Simulation summary

Si4CGe3 (Pm) by HSE06 hybrid DFT (remark: doubtful: the step to a band edge, which was taken from another method's bands, may not hold here) -> calculated VBM–CBM gap 0.0 eV
RhIrO4 (Pmn21) by MACE-MPA-0 (machine-learned potential) -> volume 11 Å3/atom
Ba3ZrTi2O9 (Amm2), (100) biaxial strain, ε = +3% by WC -> harmonic mean of the directional hole effective masses 1.443 m_e
rutile NiF2 (P42/mnm) by r2SCAN meta-GGA -> CBM effective mass 2.18 m_e
face-centered cubic cobalt by DFT (PBE) -> θ_D^el 503.7 K [observed: Debye temperature 410 K (cubic)]
BaPbHf2O6 (Pmm2) by MACE-MPA-0 (machine-learned potential) -> volume 15 Å3/atom
SiO2 (P6222) by DFT (PBE) -> frequency of the lowest Γ-point optical mode (negative values denote imaginary frequencies) -55.23 cm⁻¹
AsTe (Fm-3m), (001) biaxial strain, ε = +1% by DFT (PBEsol) (remark: without LO-TO splitting) -> top zone-centre optical mode 149 cm⁻¹
Ge2Si (I-4m2), (001) biaxial strain, ε = +1% by r2SCAN meta-GGA -> energy relative to the unstrained structure 1.896 meV/atom, ⟨σ_∥⟩ (tension positive) 1.501 GPa
ordered LuGa0.5Al0.5O3 (C2/m) by LAK -> harmonic mean of the directional hole effective masses 2.173 m_e
ordered Ge0.9375Si0.0625 (Pm), -3% strain applied along the [010] axis by Tersoff (force field) -> energy relative to the unstrained structure 9.000 meV/atom, uniaxial stress (tension positive) -4.236 GPa
NbW2S6, sheet, -2% biaxial strain in its plane by MACE-MPA-0 (machine-learned potential) -> energy relative to the unstrained structure 12.46 meV/atom, avg. in-plane σ_2D (tension > 0) -3.499 N/m
auricupride (Cu3Au) by EAM (force field) -> volume 13 Å3/atom [observed: volume 13.08 Å³/atom (diffraction)]
ordered In0.5Ga0.5P0.5Sb0.5 (Pmm2), (100) biaxial strain, ε = +2.4% by PBE+D3+SOC -> volume 29 Å3/atom
ReCrO4 (Immm), +0.75% strain applied along the [001] axis by DFT (PBE) -> average DOS within approximately ±0.4 eV of the Fermi level 0.352 states/eV per atom, highest spin magnetic moment among all atomic sites 2.462 Bohr magnetons, energy relative to the unstrained structure 0.525 meV/atom, uniaxial stress (tension positive) 2.673 GPa [observed: unstrained ReCrO4 (C2/m): ordered moment 1.91 μB (for Cr, 2 K, neutron powder diffraction)]
CaMnF2I2 (R-3m) by RPBE -> highest spin magnetic moment among all atomic sites 4.361 Bohr magnetons
delta-YH2 (Fm-3m) by WC -> average DOS within approximately ±0.2 eV of the Fermi level 0.233 states/eV per atom, Fermi velocity averaged over the Fermi surface 6.215 10⁵ m/s
SnSi2CGe2 (I-4m2), (001) biaxial strain, ε = -1.6% by rev-vdW-DF2 (remark: doubtful) -> average DOS within approximately ±0.2 eV of the Fermi level 0.309 states/eV per atom
PbSnO2 (P4mm) by r2SCAN meta-GGA -> CBM effective mass 0.29 m_e
ordered Mg0.25Zn0.75O (Pm), at p = 8 GPa by HSE06@PBE -> calculated VBM–CBM gap 3.2 eV [observed: Mg0.25Zn0.75O (alloy, P63mc): band gap 3.83 eV (film, optical absorption)]
Bi2Sb2Te3Se3, sheet, +0.8% biaxial strain in its plane by DFT (PBE) -> ionization potential 5.4 eV
InAl2P2As (Imm2) by DFT (PBEsol) (remark: without LO-TO splitting) -> top zone-centre optical mode 429 cm⁻¹
bismuth sulfide bromide (BiSBr), 2D slab by r2SCAN meta-GGA (remark: doubtful: the k-points may have missed a band edge, or a crossing of bands) -> harmonic mean of the directional hole effective masses 0.854 m_e
ordered Mg0.4Zn0.6Se (R3m) by AM05 -> E_f -0.8 eV per atom
MnCoNi6 (P4/mmm), (001) biaxial strain, ε = -0.8% by MEAM (force field) -> volume 11 Å3/atom
Fe3NiO4 (Pmmm), (001) biaxial strain, ε = -2% by DFT (PBEsol) (remark: doubtful) -> average DOS within approximately ±0.2 eV of the Fermi level 0.806 states/eV per atom, DOS spin polarization near E_F -69.56 %, energy relative to the unstrained structure 3.777 meV/atom
Mg2HgS2Se (Cm) by DFT (PBE) -> calculated E_g^dir 1.497 eV
NiSi (P63/mmc) by GFN1-xTB (tight binding) -> relative energy E_rel (reference: Pnma structure) 34.94 meV/atom
ordered ZnTe0.75Se0.25 (P-43m) by HSE06+D3(BJ) -> calculated VBM–CBM gap 2.2 eV
ordered Ge0.125Si0.875 (P-43m), (001) biaxial strain, ε = -3.6% by PET-MAD-S 1.6 (machine-learned potential) -> volume 20 Å3/atom
NbCo2Al (P4/mmm), at the lattice parameters of MoCo2Al by DFT (PBE) -> ρλ figure of merit for basal-plane transport 7.631 10⁻¹⁶ Ω m², (ρλ)_c 8.171 10⁻¹⁶ Ω m²
HfWTi2O8 (Pm), +1% biaxial strain in the (001) plane by vdW-DF-C09 -> energy relative to the unstrained structure 1.731 meV/atom, ⟨σ_∥⟩ (tension positive) 2.559 GPa